formula, space group, case, expt., method, remark, result
tetragonal Al₂CoRu, "P4/mmm, no. 123", -2.4% biaxial (001) strain at constant perpendicular cell length, -, SevenNet-l3i5 (machine-learned potential), -, lowest zone-center optical phonon frequency (negative if imaginary) 149.6 cm^-1
orthorhombic WTe₃O₁₂, "Pmm2, no. 25", -, -, r2SCAN+rVV10, doubtful, density of states within about 0.4 eV of the Fermi energy 0.173 states/eV per atom
NiAs-type MnSe, -, (0001)-plane biaxial strain: +1%, -, DFT (PBE), -, strain along the (0001) plane normal -0.724 %
GeBi₂Te₄, -, 2D slab, -, DFT (PBE), -, E_vac − E_CBM 4.25 eV
hexagonal MnB₂, "P6/mmm, no. 191", (0001)-plane biaxial strain: -3%, unstrained MnB2 (P6/mmm): volume 7.93 Å³/atom (diffraction), SevenNet-l3i5 (machine-learned potential), -, cell volume per atom 7.4 Å³/atom
trigonal NbTi₂CN₂, "P3̄m1, no. 164", (0001)-plane biaxial strain: -1.5%, -, MACE-MPA-0 (machine-learned potential), -, E_strain 7.656 meV/atom; average in-plane stress (tensile positive) -8.292 GPa
hexagonal MoW₂N₃, "P6̄m2, no. 187", -, -, MACE-MPA-0 (machine-learned potential), -, cell volume per atom 9.9 Å³/atom
Ir₂Nd₂O₇ pyrochlore, -, +4.5% biaxial (001) strain at constant perpendicular cell length, "unstrained Ir2Nd2O7 (pyrochlore, Fd-3m): ordered moment 2.4 μB (powder, for Nd, neutron scattering)", DFT (PBE), -, largest on-site spin moment 2.863 μB; E_strain 58.11 meV/atom; average in-plane stress (tensile positive) 15.04 GPa
antifluorite Li₂Se, -, -, -, r2SCAN+D3(BJ), -, CBM effective mass 0.37 m_e
monoclinic Fe₃OF₅, "C2/m, no. 12", -, -, PBE+U, -, "calculated lowest unoccupied minus highest occupied band energy on the Brillouin-zone sampling grid (can exceed the band gap, 0 if smaller than 0.1 eV) 1.99 eV"
rhombohedral AlGa₂InSe₆, "R3, no. 146", (0001)-plane biaxial strain: -1.6%, -, DFT (PBE), doubtful, density of states within about 0.2 eV of the Fermi energy 0.011 states/eV per atom
rock-salt HfC, "Fm3̄m, no. 225", -, "formation enthalpy -230.3 kJ/mol (B1, 298 K)", DFT (PBEsol), -, E_f -1.03 eV/atom
monoclinic MoW₇, "C2/m, no. 12", -, -, optB88-vdW, -, cell volume per atom 16.0 Å³/atom
trigonal Al₂AsSb, "P3m1, no. 156", [11̄00] axis strained uniaxially by +2%, -, DFT (r2SCAN), without LO-TO splitting, highest optical phonon frequency at Γ 364 cm^-1
Ga2AlN3, P3m1, +1.5% uniaxial strain along [11-20], -, DFT (LDA), -, a 3.128 Å; unit cell dimension c 7.646 Å; density ρ 5.290 g cm⁻³; average nearest-neighbor distance ⟨dNN⟩ 1.906 Å; shortest Al–neighbor distance in the first coordination shell 1.879 Å; maximum first-shell Al–neighbour separation r_max 1.910 Å
GaP, R-3m, "+1.5% biaxial strain in the (0001) plane, other dimensions held", "unstrained GaP (F-43m): electronic permittivity 9.1 (optical dielectric constant), refractive index 3.0137 (at 4000 nm, minimum deviation)", DFT (PBEsol), doubtful, ε∞ (isotropic average) 12.85; zero-frequency electronic refractive index (directional average) 3.585
rhombohedral LiSbO₃, "R3̄, no. 148", (112̄0)-plane biaxial strain: -3%, unstrained LiSbO3 (Pnna): volume 10.78 Å³/atom (diffraction), DFT (PBE), -, cell volume per atom 11.3 Å³/atom
MoWS₄, -, "2D slab, in-plane strain: +4%, biaxial", -, DFT (PBEsol), -, E_vac − E_CBM 4.66 eV
ZnSnN2, R3m, -, -, DFT (LDA), without LO-TO splitting, highest optical phonon frequency at Γ 637 cm^-1
tetragonal HgCd₂Te₃, "I4̄m2, no. 119", (001)-plane biaxial strain: -0.8%, -, PET-OMAD-S (machine-learned potential), without LO-TO splitting, highest optical phonon frequency at Γ 149 cm^-1
trigonal ReWSSe₃, "P3m1, no. 156", at a pressure of 1 GPa, -, PBE+D3(BJ), -, relative volume change -2.331 %
rhombohedral HgNa₄P₂, "R3̄m, no. 166", -, -, DFT (PBEsol), -, CBM effective mass 0.22 m_e
monoclinic NiCo₂FeB₄, "Pm, no. 6", (010)-plane biaxial strain: -1%, -, MS2, doubtful, density of states within about 0.2 eV of the Fermi energy 0.179 states/eV per atom
Si2GeSn, R3m, -, -, RPBE, -, cell volume per atom 25.4 Å³/atom
hexagonal MnTe, "P6₃/mmc, no. 194", -, "ordered moment 5 μB (NiAs type, for Mn)", DFT (r2SCAN), -, largest on-site spin moment 4.028 μB
Fe3PtPdNi, Amm2, -, -, DFT (PBE), -, maximum first-shell Fe–neighbour separation r_max 2.831 Å
Cd5S3SeTe, Imm2, -, -, HSE06+D3(BJ), -, calculated direct band gap 1.337 eV
hexagonal TiBaO₃, "P6₃/mmc, no. 194", -, TiBaO3 (P4mm): formation enthalpy -1659.8 kJ/mol (298 K), DFT (PBEsol), -, E_f -3.06 eV/atom
ZrTaNb2N4, P3m1, -, -, DFT (LDA), -, density of states within about 0.2 eV of the Fermi energy 0.200 states/eV per atom
Sc2Ga2AlN5, R3m, -, -, DFT (LDA), -, CBM effective mass 0.35 m_e
monoclinic Al₅P₄As, "Cm, no. 8", -, -, GFN1-xTB (tight binding), -, lowest zone-center optical phonon frequency (negative if imaginary) 78.49 cm^-1
CuAu-I-type PdMn, -, -, "PdMn (CuAuI type, P4/mmm): ordered moment 4.4 μB (for Mn, 298 K, neutron diffraction)", DFT (PBEsol), not the ground state, average band velocity magnitude at EF 5.669 10⁵ m/s; degree of spin polarisation around EF -36.55 %; largest on-site spin moment 3.775 μB